Simulation summary

We ran GFN1-xTB (tight binding) on Ga2Al2P3As (Pmm2, No. 25) and found that its V/N is 22.0 Å^3/atom.
When an As-on-S substitution in VSSe (P63mc, No. 186) (substituted fraction x = 1/8) is calculated with LDA (remark: doubtful), the total spin moment m_s of the cell is 0.000 μ_B.
Measurements on Mo0.25W0.75S2 (alloy, P63/mmc) find a band gap of 2.27 eV (1 layer, 300 K, scanning tunnelling spectroscopy). We ran rev-vdW-DF2 on a neutral Mo-on-W antisite defect (site 1 of 3) in W3MoS8 (Pmm2, No. 25) (24-atom supercell) and found that its calculated largest energy gap near the Fermi level is 0.785 eV and its calculated E_LUMO − E_HOMO is 0.785 eV.
We ran LAK on In2NP(11-20) (P3m1, No. 156) (d_slab = 7.8 Å) and found that its EA is 4.58 eV.
When Mo6C5 (C2/m, No. 12) is calculated with GGA-PBEsol, the heat of formation is -0.04 eV/atom.
We ran GGA-PBE on a (100) film of Ga2O3 (about 12 Å thick, with In for the outermost Ga) and found that its EA is 4.71 eV.
We ran PW91 on LiPt (P-6m2, No. 187) (remark: doubtful) and found that its DOS within ~0.4 eV of E_F is 0.310 states/eV per atom.
We ran rSCAN on a 2D sheet of TaS2 and found that its electron work function is 5.19 eV.
When Cu3BrI2(100) (Imm2, No. 44) (d_slab = 8.5 Å) is calculated with GGA-PBE, the γ_surf is 0.06 J/m^2.
We ran GGA-PBE on a Ga-on-Sn substitution (4-fold site) in SnSi2CGe2 (P3m1, No. 156) (substituted fraction x = 1/6) and found that its unit cell dimension a is 3.779 Å and its per-atom volume change ΔV/V_0 is -1.818 %.
We ran GGA-PBE on a thin film exposing the (0001) face of Fe (~10 Å thick, outermost Fe replaced by Cu) (remark: doubtful) and found that its calculated bandgap energy is 0.00 eV.
When Ga substituting for Zn (site 2 of 2) in MgCdZn2Se4 (Pm) (25% Ga) is calculated with GGA-PBEsol, the unit cell dimension a is 7.195 Å, the cell length b is 4.175 Å, the unit cell dimension c is 7.138 Å, the average distance from the dopant site to its 4 nearest neighbors is 2.576 Å and the per-atom volume change ΔV/V_0 is 2.553 %.
When neutral Li in an interstitial position in BaZnPF (P4/nmm, No. 129) (32-atom supercell) is calculated with GGA-PBE, the maximum host-atom displacement is 0.452 Å.
When the (100) surface of NaAlGe (P4/nmm) (12.4 Å film) is calculated with GGA-PBEsol, the γ_surf is 0.61 J/m^2.
We ran GGA-PBE on Cd3ZnSe2S2 (Pmm2, No. 25) and found that its incompressibility is 51 GPa.
We ran GGA-PBE on HfGeSn2O8 (Immm, No. 71) and found that its density ρ is 7.127 g/cm3, its mean nearest-neighbour distance is 1.996 Å, its unit cell dimension a is 6.326 Å, its cell length b is 6.717 Å, its unit cell dimension c is 6.761 Å and its mean nearest-neighbour (NN) distance of hafnium for a coordination number of 6 is 2.084 Å.